Computed values

Mn6BGe2 (P31m), neutral Ge vacancy, 27-atom cell, from the pure elements / r2SCAN+rVV10 / defect formation energy: 2.53 eV
MgCd3Zn2O6 (Pm), neutral Zn_Cd defect (site 2 of 3), 24 atoms per supercell, pure elements as reference / SevenNet-0 (machine-learned potential) / defect formation energy: -0.91 eV
rhombohedral BiAlO3 (R3c), Li_Al defect, substitution level 1/8 / DFT (r2SCAN) / substitution energy: 6.08 eV
GdCuO2(11-20) (R-3m), 7.2 Å thick film / DFT (r2SCAN) / electron affinity: 1.68 eV
MoCo2 (P63/mmc) / MACE-MPA-0 (machine-learned potential) / volume: 12.1 Å³/atom
Zr2Co2Al (P4/mbm) / DFT (PBEsol) (remark: without LO-TO splitting) / top optical phonon: 274 cm-1
TaWMo (I4mm) / DFT (PBEsol) / energy of formation: -0.15 eV/atom
Co2Ni2Cu3 (R-3m) / DFT (r2SCAN) / lattice constant a: 2.482 Å / lattice constant c: 43.35 Å / density: 9.173 g/cm³ / mean distance to the nearest neighbour: 2.475 Å / shortest distance between two atoms: 2.470 Å
Rh5Pt2 (I4/mmm) / DFT (r2SCAN) / energy of formation: -0.01 eV/atom
TiCuSb (I4/mmm), neutral Ti vacancy, 30-atom cell / hybrid DFT (HSE06) / density of states within about 0.4 eV of the Fermi level: 0.384 states/eV per atom
TaB (Fm-3m) / hybrid DFT (HSE06) / volume: 12.0 Å³/atom; vs measured: TaB (Cmcm): volume 11.21 Å³/atom (diffraction)
InAlP2 (P-4m2), neutral P-on-In antisite, 32-atom cell / DFT-LDA / computed widest gap near the Fermi level: 0.401 eV / computed gap between filled and empty levels: 0.282 eV; vs measured: Al0.5In0.5P (alloy, F-43m): smallest direct gap 2.61 eV (film, 6e+17 carriers per cm³, p-type cladding layer in laser structure, photoreflectance)